Calculated properties

## tetragonal Ti3Cr2 (I4/mmm)
SevenNet-l3i5 (machine-learned potential) results
elastic constant C44: 2.67 GPa
Poisson's ratio (Hill average): 0.457

## tetragonal Ti2Ir2Co2CdGa (P-4m2)
rVV10 results
density of states within about 0.2 eV of the Fermi level: 0.439 states/eV per atom

## rhombohedral NaNCO (R3m), at 8 GPa
LDA results
lowest optical phonon at the zone centre (negative if imaginary): 182.4 cm⁻¹

## tetragonal LaLuP2 (P4/mmm)
r2SCAN-L results
density of states within about 0.2 eV of the Fermi level: 0.063 states/eV per atom

## Mg2HgSSe2 (Cmc21)
SevenNet-l3i5 (machine-learned potential) results
formation energy: -0.9 eV per atom

## hexagonal Zr3Ti3Pb2 (P-6m2)
LDA results
remark: doubtful: it includes the strain energy of another functional's geometry
formation energy: -0.1 eV per atom

## tetragonal Ca5Bi2O2 (P4/mmm)
SCAN results
formation energy: -2.0 eV per atom

## tetragonal MgCoAu2B (P4/mmm)
PET-OMat-S (machine-learned potential) results
lowest optical phonon at the zone centre (negative if imaginary): -46.13 cm⁻¹

## hexagonal NaGaPH (P6_3mc)
GGA-PBEsol results
computed band gap: 1.9 eV

## hexagonal Au2In (P6_3/mmc)
HSE results
density of states within about 0.2 eV of the Fermi level: 0.192 states/eV per atom

## MgHf2B6 (P6/mmm), on the lattice of MgNb2B6
AM05 results
density of states within about 0.2 eV of the Fermi level: 0.150 states/eV per atom

## tetragonal AuAlO2 (I-42d), on the lattice of AgAlO2
N12 results
density of states within about 0.2 eV of the Fermi level: 0.409 states/eV per atom

## Be2Zn3S5 (R3m)
HSE results
mean electron effective mass: 0.40 electron masses

## rhombohedral FeBr3 (R-3)
TASK results
remark: not the ground state
net magnetic moment: 1.3 μB per atom

## triclinic Hf12Te3S (P1), +3.6% biaxial strain in the (001) plane, other dimensions held
HSE results
density of states within about 0.4 eV of the Fermi level: 0.483 states/eV per atom

## orthorhombic Hf2TiO5 (Cmc2_1)
PBEsol+U results
largest spin moment on one atom: 1.663 μB

## tetragonal La2Ga4Si4ON (P4/mmm)
r²SCAN results
density of states within about 0.4 eV of the Fermi level: 0.412 states/eV per atom

## Zn5S2Se2Te (C2/m)
HSE results
remark: doubtful: it includes the strain energy of another functional's geometry
formation energy: -0.5 eV per atom

## beta-ZrSi (Cmcm), -1% uniaxial strain along [001]
HISS results
volume: 17 Å³ per atom
experimental value: unstrained ZrSi (Cmcm): volume 17.49 Å³/atom (diffraction)

## rhombohedral SrPdSb2O6 (R3)
GGA-PBEsol results
remark: doubtful: two programs disagree under PBEsol; without LO-TO splitting
highest zone-center phonon frequency: 631 cm⁻¹

## CdRhH6 (R-3)
SevenNet-0 (machine-learned potential) results
remark: doubtful: it relaxed to a cell whose proportions differ from the given one's by over 8%
volume: 9 Å³ per atom

## Ga2SeSTe (Cc)
HSE results
mean electron effective mass: 0.39 electron masses

## monoclinic YAgSSe (P2_1)
HSE results
shortest distance from Y to its first shell of neighbours: 2.740 Å
longest distance from Y to its first shell of neighbours: 2.891 Å

## tetragonal Ti4CuNi (P4/mmm), at 4 GPa
HSE results
density of states within about 0.2 eV of the Fermi level: 0.467 states/eV per atom